Simulation summary

compound  space group  case  method  remark  result  expt.
tetragonal Mg3TiRh4  #123  -  r2SCAN  -  ρ_ab (phonon-limited, 300 K) 6.420 micro-ohm cm; phonon-limited electrical resistivity ρ_c at 300 K 6.312 micro-ohm cm; electron-phonon coupling parameter 0.157; electron MFP at 300 K 20.63 nm  -
monoclinic In2BNP2  #8  ε_[001] = -2.25%, uniaxial  r2SCAN  without LO-TO splitting  highest optical phonon frequency at Γ 933 1/cm  -
rhombohedral Al2CO  #166  -  r2SCAN  -  lowest zone-center optical phonon frequency (negative if imaginary) 156.3 1/cm; directionally averaged lattice thermal conductivity κ_L at 300 K 15.37 W/(m·K); phonon thermal conductivity perpendicular to the c-axis at 300 K 16.01 W/(m·K); orientation-averaged phonon thermal conductivity at 300 K for isotopically pure material 15.39 W/(m·K)  -
monoclinic CoPdZn10  #12  -  HISS  -  theoretical band gap 0.00 eV  -
2H-NbS2  P63/mmc  -1.2% biaxial strain in the (0001) plane  rVV10  -  volume per atom 19.4 Å3/atom  -
Hf3SnS8  P2  -  MS-B86bl  -  theoretical band gap 0.53 eV  -
orthorhombic ordered W0.5Mo0.5O2  #44  -  optB86b-vdW  doubtful: it includes the strain energy of another functional's geometry  E_form -1.66 eV/atom  -
pyrochlore-type Sc2Si2O7  -  ε_biax = -3% in the (111) plane, all other strains zero  rigid-ion Morse (force field)  -  E_strain 30.56 meV/atom; mean in-plane normal stress in the tension-positive convention -18.44 GPa  -
tetragonal HfGeSe  #129  -  LDA  -  volume per atom 17.9 Å3/atom  volume 18.61 Å³/atom (diffraction)
tetragonal TiRu5Si4  #123  -  r2SCAN  -  volume per atom 12.8 Å3/atom  -
Pt3Al  I4/mcm  -  r2SCAN+SOC  -  volume per atom 14.7 Å3/atom  -
orthorhombic MgAsTe  #31  -  r2SCAN+rVV10  -  DOS within ~0.2 eV of E_F 0.420 states/eV per atom  -